Q: What does GAM give for Sc2SbSe (No. 166)?
A: The formation energy is -0.70 eV per atom.

Task: estimate the r²SCAN result for NiPt6Fe (No. 123) (+1% (001) biaxial strain).
Answer: density of states within about 0.2 eV of the Fermi level 0.851 states/eV per atom and largest spin moment on one atom 3.602 μB

Task: estimate the HSE06 result for SnCa2O4 (No. 139) (under 16 GPa).
Answer: volume 12.5 Å³ per atom
In the lab, SnCa2O4 (Pbam) at ambient pressure shows a volume of 13.02 Å³/atom (diffraction).

Task: estimate the PBEsol result for Ce3Pt4Ge2Si2 (Immm) (at 1.5 GPa).
Answer: magnetic moment 0.04 μB per atom

Task: estimate the PBEsol result for Co4Sc5Si (No. 123).
Answer: elastic Debye temperature 415.1 K

Q: What does r²SCAN give for Cu4P3S4 (No. 2) (-0.8% (001) biaxial strain)?
A: The longest distance from Cu to its first shell of neighbours is 2.934 Å and the strain normal to the (001) plane is 0.779 %.

Task: estimate the WC result for Ta6MoW4Co (Imm2).
Answer: calculated band gap 0.00 eV

Q: What does PBEsol give for CaAuAs (P63mc)?
A: The lattice constant a is 4.385 Å, the lattice constant c is 7.812 Å, the density is 7.962 g/cm³ and the mean distance to the nearest neighbour is 2.735 Å.

Q: What does MACE-MPA-0 (machine-learned potential) give for Ti2P2O9 (No. 14) (-0.8% uniaxial deformation along [010])?
A: The energy relative to the unstrained cell is 0.210 meV/atom and the uniaxial stress, positive in tension is -0.526 GPa.

Task: estimate the r²SCAN result for CdB2O4 (No. 87) (-2.4% uniaxial deformation along [001]).
Answer: electron effective mass 0.59 electron masses

Q: What does PET-OMat-S (machine-learned potential) give for BaPdRhGe2 (F222) (at 1 GPa) (remark: doubtful: it relaxed to a cell whose proportions differ from the given one's by over 8%)?
A: The volume is 22.0 Å³ per atom.

Task: estimate the EAM (force field) result for Pt3Co (No. 59).
Answer: shear modulus (Hill average) 62.24 GPa, Young's modulus (Hill average) 172.4 GPa, Poisson's ratio (Hill average) 0.385, longitudinal speed of sound in a polycrystal 4.176 km/s, transverse speed of sound in a polycrystal 1.807 km/s and elastic Debye temperature 252.0 K

Task: estimate the r2SCAN+D3(BJ) result for Ga3In5Se8 (No. 156) (+2% [11-20] uniaxial strain, lateral dimensions fixed).
Answer: mean distance to the nearest neighbour 2.573 Å, shortest distance from Se to its first shell of neighbours 2.507 Å and longest distance from Se to its first shell of neighbours 2.632 Å

Task: estimate the r2SCAN+rVV10 result for AsTe (No. 63).
Answer: density of states within about 0.2 eV of the Fermi level 0.454 states/eV per atom

Task: estimate the SevenNet-0 (machine-learned potential) result for Ge6Si5C5 (No. 8) (under 6 GPa).
Answer: volume 13.9 Å³ per atom

Task: estimate the r²SCAN result for TaLaMg2O6 (No. 148).
Answer: volume 12.8 Å³ per atom

Task: estimate the PBEsol result for Cu2ZnSnS4 (I-42m) (+2.25% uniaxial strain along [110], other dimensions held).
Answer: energy relative to the unstrained cell 3.626 meV/atom and uniaxial stress, positive in tension 2.806 GPa

Q: What does PBEsol+DMFT give for TiCo2Ag2Se6 (No. 162)?
A: The largest lasting moment of a d shell in the paramagnet is 0.072 μB and the largest instantaneous moment of a d shell is 1.475 μB.

Q: What does r²SCAN give for CsK2Cu3C6 (C2/m)?
A: The formation energy is 0.19 eV per atom.

Task: estimate the MACE-MPA-0 (machine-learned potential) result for CoLi5SeO2 (No. 123) (remark: without LO-TO splitting).
Answer: highest zone-center phonon 583 cm⁻¹

Task: estimate the LDA result for AlIrZrMg (No. 216).
Answer: formation energy -0.68 eV per atom

Task: estimate the r2SCAN+rVV10 result for ZnSnSSe (No. 156) (+1% (0001) biaxial strain).
Answer: strain normal to the (0001) plane -0.684 %

Task: estimate the HSE03 result for cubic SnSrO3 (-1.5% (111) biaxial strain).
Answer: calculated band gap 3.12 eV
In experiments on unstrained SnSrO3 (orthorhombic perovskite, Pnma), the band gap is 4.27 eV (indirect).

Task: estimate the MVS result for GaAlMn2Ge2 (No. 74) (magnetic ordering: ferromagnetic).
Answer: magnetic moment 0.94 μB per atom